DFT results

Crystal & Symmetry & System & Method & Result & lab value \\
\hline
Cu$_2$FeSnS$_4$ & Fmm2 & - & DFT (PBE) & a 7.734 Å; lattice parameter b 7.736 Å; length of lattice vector c 10.73 Å & - \\
TiSnSe$_4$ & P3m1 & Sb at the Sn position (Sb$_{\mathrm{Sn}}$), 1/4 substitution & PBE+D3(BJ) & a 3.680 Å; length of lattice vector c 12.06 Å; average of the 6 shortest interatomic distances from the doping site 2.726 Å; ΔV$_{atom}$/V$_{atom}$ 0.205 % & - \\
FeB & Pnma & - & DFT (PBEsol) & a 5.319 Å; lattice parameter b 2.938 Å; length of lattice vector c 3.958 Å; D$_{calc}$ 7.156 g/cm3; avg. NN distance r$_{NN}$ 1.955 Å; minimum interatomic distance 1.792 Å & a = 5.501, b = 2.948, c = 4.06 Å (powder X-ray diffraction, on the paper's own axes), density = 6.75 g/cm³ \\
GeBiSbS4 & R3m & - & rev-vdW-DF2 & a 3.913 Å; length of lattice vector c 37.72 Å & - \\